Calculated properties

Ta4Na2O11 [R-3c] (single point on the r2SCAN geometry) was studied in HSE, where its theoretical energy gap equals 5.02 eV. Experiment gives it a band gap of 4.1 eV (powder, UV-vis diffuse reflectance).